{"compound": "Ac2S2Te", "space_group": "P-3m1", "method": "DFT (PBEsol)", "volume [Å3/atom]": 32.1}
{"compound": "ZnHg4Se2Te3", "space_group": "I-4m2", "method": "r2SCAN+rVV10", "volume [Å3/atom]": 31.1}
{"compound": "Zn₃Rh₆NbHf₂", "space_group": "Immm", "method": "SOGGA11", "volume [Å3/atom]": 15.4}
{"compound": "bismuth telluride (Bi₂Te₃)", "space_group": "R3̄c", "method": "SCAN+rVV10", "volume [Å3/atom]": 37.5, "experiment": "Bi2Te3 (R-3m): volume = 33.87 Å³/atom (diffraction)"}
{"compound": "Mo6CuAl", "space_group": "Pm-3", "method": "HSE06 hybrid DFT", "volume [Å3/atom]": 14.7}
{"compound": "AgPdO₂", "space_group": "Pmna", "method": "rev-vdW-DF2+U", "volume [Å3/atom]": 13.6}
{"compound": "PtNi", "space_group": "C2/m", "method": "r2SCAN meta-GGA", "volume [Å3/atom]": 13.4}
{"compound": "AgK₂Sb", "space_group": "Cmcm", "system": "under uniaxial strain of -2.25% in the [100] direction", "method": "vdW-DF3-opt1", "volume [Å3/atom]": 32.0, "experiment": "unstrained AgK2Sb (C2221): volume = 33.97 Å³/atom (diffraction)"}
{"compound": "ZnCuPdLa", "space_group": "R3m", "method": "HISS", "volume [Å3/atom]": 20.5}
{"compound": "Ba₃NAs", "space_group": "P6₃/mmc", "method": "PET-OMAD-S+D3(BJ) (machine-learned potential)", "volume [Å3/atom]": 27.9}
{"compound": "Sr₂SbCl", "space_group": "R3̄m", "method": "HSE06 hybrid DFT", "volume [Å3/atom]": 35.2}
{"compound": "LiSbSe₂", "space_group": "R3̄m", "method": "DFT (PBEsol)", "volume [Å3/atom]": 22.4}
{"compound": "SiCl2", "space_group": "Pnma", "method": "PET-MAD-S 1.6+D3(BJ) (machine-learned potential)", "volume [Å3/atom]": 27.4, "experiment": "SiCl2 (C2/c): volume = 30.35 Å³/atom (293 K, diffraction)"}
{"compound": "AlZn₂SrSi", "space_group": "C2", "method": "MACE-MPA-0 (machine-learned potential)", "volume [Å3/atom]": 20.0}
{"compound": "copper indium diselenide (CuInSe₂)", "space_group": "Pm", "system": "at p = 0.5 GPa", "method": "HSE06+D3(BJ)", "volume [Å3/atom]": 21.6, "experiment": "CuInSe2 (I-42d) at ambient pressure: volume = 24.30 Å³/atom (293 K, diffraction)"}
{"compound": "PtRuSc₂", "space_group": "P4/mmm", "system": "biaxially strained by +3% in the (100) plane", "method": "r2SCAN meta-GGA", "volume [Å3/atom]": 17.7}
{"compound": "Cd2ZnTe3", "space_group": "P3m1", "method": "r2SCAN+SOC", "volume [Å3/atom]": 33.0}
{"compound": "MgBaAsBr", "space_group": "P4/nmm", "system": "biaxially strained by +2% in the (110) plane", "method": "vdW-DF3-opt1", "volume [Å3/atom]": 29.3}
{"compound": "TiNbMoZn", "space_group": "P4mm", "method": "rVV10", "volume [Å3/atom]": 16.5}
{"compound": "rutile germania", "space_group": "P4₂/mnm", "system": "biaxially strained by -0.75% in the (110) plane", "method": "rigid-ion Morse (force field)", "volume [Å3/atom]": 9.3, "experiment": "unstrained GeO2 (P42/mnm): volume = 9.23 Å³/atom (diffraction)"}
{"compound": "wurtzite zinc telluride", "space_group": "P6₃mc", "method": "WC", "volume [Å3/atom]": 27.8, "experiment": "volume = 27.59 Å³/atom (diffraction)"}
{"compound": "TiHf₂Te₆", "space_group": "P3̄m1", "method": "rVV10", "volume [Å3/atom]": 30.2}
{"compound": "CoZnB", "space_group": "P4/nmm", "method": "PET-OMat-S (machine-learned potential)", "volume [Å3/atom]": 10.5}
{"compound": "Cu₃Cr", "space_group": "Fm3̄m", "method": "MACE-MPA-0 (machine-learned potential)", "remark": "not the ground state", "volume [Å3/atom]": 12.8}
{"compound": "Ti2HfCN2", "space_group": "I4/mmm", "method": "PET-OMAD-S (machine-learned potential)", "volume [Å3/atom]": 10.4}
{"compound": "ZrMo₂CN₂", "space_group": "P3m1", "method": "DFT (PBEsol)", "volume [Å3/atom]": 10.6}
{"compound": "AuFeSr₂P₂", "space_group": "P6̄m2", "method": "DFT (PBEsol)", "remark": "not the ground state", "volume [Å3/atom]": 21.4}
{"compound": "CoNaF₆", "space_group": "R3̄", "method": "r2SCAN meta-GGA", "remark": "doubtful: two programs disagree under PBEsol", "volume [Å3/atom]": 12.7}
{"compound": "Pd₃V₂Nb", "space_group": "P4/mmm", "method": "rVV10", "volume [Å3/atom]": 15.2}
{"compound": "Y2CrN", "space_group": "R-3m", "method": "HSE06 hybrid DFT", "volume [Å3/atom]": 20.8}
{"compound": "IrFeLaSi₂", "space_group": "I4̄m2", "method": "DFT (PBEsol)", "volume [Å3/atom]": 16.6}
{"compound": "Zn₄Au₃NiSr₂", "space_group": "Amm2", "method": "MACE-MPA-0 (machine-learned potential)", "volume [Å3/atom]": 21.1}